Within GGA-PBEsol, Mg4Sc4CoNi (Cmmm) is found to have a calculated bandgap energy of 0.00 eV.
Within vdW-DF3-opt1, Na3Nb2BiO9 (P-3m1) is found to have a calculated bandgap energy of 1.49 eV.
Within rev-vdW-DF2, ordered YSi0.75Ge0.25 (Cm) is found to have a calculated bandgap energy of 0.00 eV.
Within rVV10+SOC, SnPbSeTe (Pmc21) is found to have a calculated bandgap energy of 0.00 eV.
PdO2F2 (P-1) was studied in vdW-DF-cx, where its calculated bandgap energy equals 0.98 eV.
Within B3PW91, ordered Ge0.3Si0.7 (I-4m2) is found to have a calculated bandgap energy of 1.48 eV. In experiments on Ge0.3Si0.7 (alloy, amorphous), the optical gap is 1.5 eV (film, hydrogenated (a-SiGe:H), Tauc plot).
Within HISS, GaAl2N3 (Cc) is found to have a calculated bandgap energy of 5.28 eV. In the lab, GaAl2N3 (alloy, P63mc) shows a band gap of 4.87 eV (film, optical transmittance and reflectance).
chalcopyrite ZnGeAs2 (-1% uniaxial strain parallel to [100]) was studied in evGW0@r2SCAN, where its calculated bandgap energy equals 1.20 eV. Experiment gives unstrained ZnGeAs2 (I-42d) a band gap of 1.15 eV.